First-principles data

- tetragonal Ti4CN3 (P4/mmm), O_{N} (site 2 of 2), sublattice concentration 1/12: DFT-PBE electronic density of states near the Fermi level (within about 0.4 eV) 0.367 states/eV per atom
- HfSn2S5Se (Cm), sheet, 1 layer: r2SCAN+D3(BJ) (remark: doubtful) EA 5.55 eV
- monoclinic Al6As3SbP2 (Cm), neutral v_{Al} (site 1 of 4), 36-atom supercell: DFT-PBEsol theoretical largest gap near E_F 0.387 eV, theoretical HOMO-LUMO energy gap ΔE_HL 0.000 eV
- tetragonal barium manganese germanide (BaMnGe) (P4/nmm): DFT-r2SCAN (remark: doubtful: this method may have relaxed the cell to another structure than the given one) electronic density of states near the Fermi level (within about 0.2 eV) 0.658 states/eV per atom, near-E_F spin polarization -13.40 %, maximum site-projected spin moment 2.768 Bohr magnetons [measured: ordered moment 3.7 μB (powder, for Mn, neutron diffraction)]